GaAl2N3 (space group P3m1) by PBE → average electron effective mass 0.23 mₑ
BaPbSn2F8 (barium lead tin fluoride), atomically thin sheet, biaxial strain ε_∥ = +1.5% by PBE+D3(BJ) → EA 1.7 eV
B2PN (space group P-4m2, tetragonal), keeping the B2AsN lattice by HSE03 → calculated band gap 1.3 eV
periclase (MgO) by PBEsol → cell volume per atom 9 Å^3/atom; vs measured: volume = 9.31 Å³/atom (296 K, diffraction)
TaNb3S8 (tantalum niobium sulfide) (space group P2/m, monoclinic), (001) in-plane biaxial strain of -1.5% by MACE-MPA-0 (machine-learned potential) (remark: doubtful: it relaxed to a cell whose proportions differ from the given one's by over 8%) → energy difference ΔE with respect to the unstrained lattice 3.206 meV atom⁻¹, average of the two in-plane principal stresses (tension taken as positive) -1.613 GPa
Pb2ScTaO6 (lead scandium tantalum oxide) (space group P4/mmm, tetragonal) by GW (G0W0 from PBE) (remark: doubtful: the step to a band edge, which was taken from another method's bands, may not hold here) → calculated band gap 2.6 eV
Ba3SnTi2O9 (space group Cmm2) by PBEsol (remark: without LO-TO splitting) → highest-frequency Γ mode without LO–TO splitting 725 cm⁻¹
CdSnPAs (space group R3m, rhombohedral), -2.4% [0001] uniaxial strain by PBE → electronic density of states near the Fermi level (within about 0.2 eV) 0.213 states/eV per atom, average band velocity magnitude at E_F 3.531 10⁵ m/s
intermetallic HfZn (space group Pm-3m, cubic) by WC → Voigt–Reuss–Hill shear modulus 52.07 GPa, E_VRH 137.6 GPa, elastic constant C11 161.0 GPa, elastic constant C12 112.2 GPa, elastic constant C44 86.01 GPa, Poisson's ratio (Voigt–Reuss–Hill average) 0.321
Hf3GeO8 (space group P-42m), on the lattice of Hf3ZrO8 by PBEsol → calculated band gap 4.0 eV
LiGe2C4 (space group Amm2) by PET-OMAD-S (machine-learned potential) (remark: doubtful: it relaxed to a cell whose proportions differ from the given one's by over 8%) → min. optical phonon freq. at Γ (imag. as negative) -65.04 cm⁻¹
delta2-MoN by PBEsol → lattice constant a 2.833 angstrom, unit-cell parameter c 5.639 angstrom, density ρ 9.317 g/cm3, average nearest-neighbor distance 2.159 angstrom, smallest first-neighbour distance of nitrogen 2.159 angstrom, longest N–X distance (X = first-shell neighbor) 2.159 angstrom; vs measured: MoN (hexagonal): density = 9.18 g/cm³ (theoretical density)
Pd2Ni2SiGe3 (space group Pm, monoclinic), (001)-plane biaxial strain: +3%, cell clamped out of plane by PBEsol → electronic density of states near the Fermi level (within about 0.2 eV) 0.311 states/eV per atom, energy difference ΔE with respect to the unstrained lattice 25.58 meV atom⁻¹, average of the two in-plane principal stresses (tension taken as positive) 8.878 GPa
TiPtNi2Si4 (titanium platinum nickel silicide) (space group Pm, monoclinic) by PBEsol → cell volume per atom 14 Å^3/atom
CuNbO3 (copper niobium oxide) (space group R-3, rhombohedral) by MACE-MPA-0+D3(BJ) (machine-learned potential) → Voigt–Reuss–Hill shear modulus 16.99 GPa, E_VRH 48.83 GPa, ΔE relative to R-3c 28.29 meV atom⁻¹, Poisson's ratio (Voigt–Reuss–Hill average) 0.437
Ag6MnO4 (silver manganese oxide) (space group P63mc, hexagonal) by HSE06 → net magnetic moment μ 0.2 μB per atom
CaLa2HfO6 (space group P21/c) by r²SCAN+rVV10 (remark: doubtful: it includes the strain energy of another functional's geometry) → formation energy per atom -3.8 eV/atom
Pb2BiTaO6 (lead bismuth tantalum oxide) (space group Pmm2, orthorhombic), at a pressure of 1.5 GPa by rev-vdW-DF2 → average electron effective mass 0.51 mₑ
ScSbSeTe2, atomically thin sheet by GLLB-SC → calculated direct band gap 1.912 eV
intermetallic Co2PtCu (space group Cm, monoclinic) by PBEsol → average Pt-site bond length (12 nearest neighbors) 2.588 angstrom
Al3PAs2 (space group I-4m2) by SevenNet-l3i5 (machine-learned potential) → Voigt–Reuss–Hill shear modulus 34.52 GPa, E_VRH 89.76 GPa, elastic constant C11 128.7 GPa, elastic constant C12 35.31 GPa, elastic constant C13 59.82 GPa, elastic constant C33 105.8 GPa
calcite-type ZnCO3, +1.5% [1-100] uniaxial strain by LDA → cell volume per atom 9 Å^3/atom; vs measured: unstrained ZnCO3 (R-3c): volume = 9.39 Å³/atom (diffraction)
LiMn3Fe2O8 (lithium manganese iron oxide) (space group R3m, rhombohedral), at a pressure of 6 GPa by PBEsol → lattice constant a 5.670 angstrom, unit-cell parameter c 13.82 angstrom, density ρ 5.328 g/cm3, average nearest-neighbor distance 1.890 angstrom, smallest first-neighbour distance of oxygen 1.875 angstrom, longest O–X distance (X = first-shell neighbor) 1.936 angstrom
half-Heusler AuMnSb by PET-OMat-S (machine-learned potential) (remark: not the ground state) → min. optical phonon freq. at Γ (imag. as negative) 115.6 cm⁻¹
alpha-GeTe (space group R3m, rhombohedral), (0001) in-plane biaxial strain of +0.75% by PBE → min. optical phonon freq. at Γ (imag. as negative) 83.26 cm⁻¹
Pb2SSe (space group P4/mmm, tetragonal), +1% [001] uniaxial strain by TPSS (remark: without LO-TO splitting) → highest-frequency Γ mode without LO–TO splitting 87 cm⁻¹
LaYLu2O6 (lanthanum yttrium lutetium oxide) (space group Pm, monoclinic), -2% [100] uniaxial strain by HSE06@PBE → calculated band gap 5.4 eV
Ba4PbSn5O15 (space group P4/mmm) by MACE-MPA-0 (machine-learned potential) (remark: without LO-TO splitting) → highest-frequency Γ mode without LO–TO splitting 668 cm⁻¹
MgGeN2 (space group R3m), -0.75% biaxial strain in the (0001) plane by PBE → calculated direct band gap 0.351 eV; vs measured: MgGeN2 (Pna21): band gap = 4.28 eV (film, optical transmittance)
CoPd5Cl2 (cobalt palladium chloride), atomically thin sheet by PBEsol → net magnetic moment μ 0.5 μB per atom
CaCdGe (calcium cadmium germanide) (space group P-62m, hexagonal), keeping the CaCdSn lattice by PBEsol → electronic density of states near the Fermi level (within about 0.2 eV) 0.169 states/eV per atom
Sn3GeO8 (space group C2/m, monoclinic) by PBE0@PBE → calculated band gap 3.4 eV